First-principles data

Task: estimate the HSE06+D3(BJ) result for C26H12Br4GaS14 in P21/m.
Answer: density of states within about 0.4 eV of the Fermi energy 0.045 states/eV per atom

Task: estimate the DFT-PBEsol result for CuInMn2Te4 in I-42m.
Answer: orientationally averaged effective hole mass (harmonic average) 1.947 m₀ and highest spin moment of any atom 4.068 μB

Q: What does DFT-PBEsol give for AgBi2LaLi2 in P-3m1?
A: The cell parameter a is 4.672 angstrom, the cell length c is 7.376 angstrom, the D_calc is 8.081 g cm⁻³ and the avg. NN distance rNN is 2.904 angstrom.

Q: What does DFT-HSE06 give for Ga8As7Sb in I-42m?
A: The theoretical band-gap energy is 1.14 eV.

Task: estimate the DFT (LDA) result for As2B3GaN2 in P-6m2 (on the lattice of AlB3N2As2).
Answer: density of states within about 0.2 eV of the Fermi energy 0.214 states/eV per atom

Task: estimate the rev-vdW-DF2 result for Ge5Mg2O8Zn in P4mm (at 0.5 GPa).
Answer: median energy of optical excitations 5.043 eV

Q: What does HISS give for Pb4Sn2Se5Te in P3m1 (+3.6% shear strain between [1-100] and [11-20])?
A: The theoretical lowest direct band-gap energy E_dir is 0.417 eV.

Task: estimate the DFT-PBEsol result for CsNa2P in R-3m (on the lattice of CsNa2As) (remark: doubtful: the gap is so narrow that the bands may be inverted).
Answer: orientationally averaged effective hole mass (harmonic average) 0.215 m₀

Task: estimate the GLLB-SC result for Ca3S4SeSr3Te in C2.
Answer: theoretical lowest direct band-gap energy E_dir 4.378 eV

Task: estimate the DFT-PBEsol result for AsSe2Sn in P21/m.
Answer: E_form -0.19 eV/atom

Q: What does DFT (LDA) give for Ba2GaNbO6 in P4/mmm (-2.4% uniaxial strain along [100]) (remark: doubtful)?
A: The orientationally averaged effective hole mass (harmonic average) is 1.369 m₀.

Q: What does SevenNet-0+D3(BJ) (machine-learned potential) give for brownmillerite Ba2In2O5 (+2% uniaxial strain along [010])?
A: The mean atomic volume is 17.5 A^3/atom.
Measurements on unstrained Ba2In2O5 (Ima2) find a volume of 16.97 Å³/atom (diffraction).

Task: estimate the rev-vdW-DF2 result for GaB3N4 in Imm2.
Answer: electron effective mass m* 0.58 m₀

Q: What does DFT-HSE06 give for LaScSe3 in P21/m?
A: The E_form is -2.05 eV/atom.

Task: estimate the DFT-r2SCAN result for AtBi3O4 in P4/mmm.
Answer: electron effective mass m* 0.17 m₀

Task: estimate the r2SCAN+SOC result for CuHf2IrTi2 in P4/mmm (-2.4% biaxial strain in the (001) plane).
Answer: mean atomic volume 16.5 A^3/atom

Task: estimate the HSE12s result for Al4CoHf2 in Cm.
Answer: density of states within about 0.2 eV of the Fermi energy 0.359 states/eV per atom

Q: What does DFT-HSE06 give for Li4UO5 in I4/m (+2.25% biaxial strain in the (001) plane)?
A: The theoretical lowest direct band-gap energy E_dir is 4.225 eV, the ΔE vs. the undeformed cell is 3.911 meV atom⁻¹ and the half-trace of the in-plane stress tensor (compression negative) is 2.568 GPa.

Q: What does DFT-PBEsol give for AgCo2Cu2Ni in Amm2?
A: The net magnetic moment μ is 0.65 μ_B/atom.

Q: What does DFT-PBEsol give for Al2CrGe in I4/mmm (at 5 GPa)?
A: The cell parameter a is 3.695 angstrom, the cell length c is 8.017 angstrom, the D_calc is 5.419 g cm⁻³, the avg. NN distance rNN is 2.613 angstrom, the distance from aluminum to the closest atom in its first coordination shell is 2.613 angstrom and the longest Al–neighbour distance in the first coordination sphere is 2.726 angstrom.

Q: What does PET-OMat-S (machine-learned potential) give for Al3AsInSb3 in P3m1?
A: The polycrystalline shear modulus in the Voigt-Reuss-Hill approximation is 26.40 GPa, the polycrystalline Young's modulus (Hill) is 66.99 GPa, the elastic stiffness c11 is 85.84 GPa, the elastic stiffness c12 is 33.09 GPa, the elastic stiffness c13 is 24.27 GPa and the elastic stiffness c33 is 99.24 GPa.

Q: What does DFT-HSE06 give for Rb2CaSe2O8 in R-3m (on the lattice of Rb2PbSe2O8)?
A: The theoretical band-gap energy is 5.85 eV.

Task: estimate the DFT (LDA) result for RhCo7 in Fm-3m.
Answer: mean atomic volume 10.4 A^3/atom

Task: estimate the PBEsol+DMFT result for As2La2Ni2SiSn in P4mm (-1% biaxial strain in the (001) plane).
Answer: maximum long-time d-shell magnetic moment in the paramagnetic phase 0.070 μB, largest instantaneous d-shell magnetic moment 0.977 μB and mass enhancement m*/m 1.160

Task: estimate the r2SCAN+D3(BJ) result for AsInS in C2/m.
Answer: orientationally averaged effective hole mass (harmonic average) 0.992 m₀, polycrystalline shear modulus in the Voigt-Reuss-Hill approximation 12.01 GPa, polycrystalline Young's modulus (Hill) 30.33 GPa and Poisson's ratio (Hill) 0.263

Q: What does PET-OMAD-S (machine-learned potential) give for Cu9GeIn2 in P4/mmm (+1% biaxial strain in the (110) plane)?
A: The ΔE vs. the undeformed cell is 1.497 meV atom⁻¹ and the half-trace of the in-plane stress tensor (compression negative) is 1.793 GPa.

Task: estimate the DFT-r2SCAN result for CuEuHS in P4/nmm (remark: doubtful: the gap is so narrow that the bands may be crossed or inverted).
Answer: theoretical band-gap energy 0.14 eV

Task: estimate the PET-OMAD-S (machine-learned potential) result for C3CdZr4 in P63/mmc.
Answer: lowest q = 0 optical phonon frequency ν_opt (minus sign if imaginary) 26.66 1/cm

Task: estimate the DFT-r2SCAN result for Hg5S4SeTeZn in Pm.
Answer: average nearest-neighbor distance at the 4-coordinate Hg site 2.626 angstrom

Task: estimate the vdW-DF3-opt1 result for Hf3O18Y4Zr3 in Cm.
Answer: orientationally averaged effective hole mass (harmonic average) 1.286 m₀

Task: estimate the GFN1-xTB (tight binding) result for Nb2S6W in P-6m2 (at 1 GPa) (remark: doubtful: it relaxed to a cell whose proportions differ from the given one's by over 8%).
Answer: density of states within about 0.2 eV of the Fermi energy 0.534 states/eV per atom

Q: What does DFT-PBEsol give for Pt5InGe in P4/mmm?
A: The E_form is -0.40 eV/atom.